Calculations on KGa3Te8Cl12 [R32] with r²SCAN+rVV10 yield a volume of 32.1 Å³ per atom.
Calculations on Mn2CoAlC [P4/mmm] with DFT-r2SCAN yield a volume of 11.7 Å³ per atom.
Calculations on BaSbF5 [Pbcm] with r²SCAN+rVV10 yield a volume of 17.0 Å³ per atom. Experiment gives it a volume of 17.44 Å³/atom (diffraction).
Calculations on TiTa7Fe4Ir6Sn8 [P-4m2] with DFT-r2SCAN yield a volume of 18.2 Å³ per atom.
With DFT-r2SCAN, we obtain for Ba2MoS4 [Pnma] a volume of 28.1 Å³ per atom.
Calculations on Lu2Fe3Si4 [Cmcm] with DFT-r2SCAN yield a volume of 15.4 Å³ per atom.
With r²SCAN+rVV10, we obtain for IrP2O5 [Cm] a volume of 12.6 Å³ per atom.
Calculations on NbOF [P2/m] with DFT-HSE06 yield a volume of 15.3 Å³ per atom.
Calculations on NaRuO(PO4) [C2/c] with DFT-r2SCAN yield a volume of 11.2 Å³ per atom.
With DFT-r2SCAN, we obtain for Cu5RuO4 [P4/mmm] a volume of 11.9 Å³ per atom.
With DFT-r2SCAN, we obtain for Mn3CoNi2 [C2/m] a volume of 12.1 Å³ per atom.
Calculations on NiSc2O4 [R-3m] with r²SCAN+U yield a volume of 10.6 Å³ per atom.
With r²SCAN+U+rVV10, we obtain for BiTi2O5 [C2/m] a volume of 13.2 Å³ per atom.
With r²SCAN+rVV10, we obtain for In2SiSe5 [C2221] a volume of 27.8 Å³ per atom.
With DFT-r2SCAN, we obtain for MnCoB2 [Pmma] a volume of 8.1 Å³ per atom.
Calculations on NiBe2 [Fd-3m] with DFT-r2SCAN yield a volume of 8.3 Å³ per atom.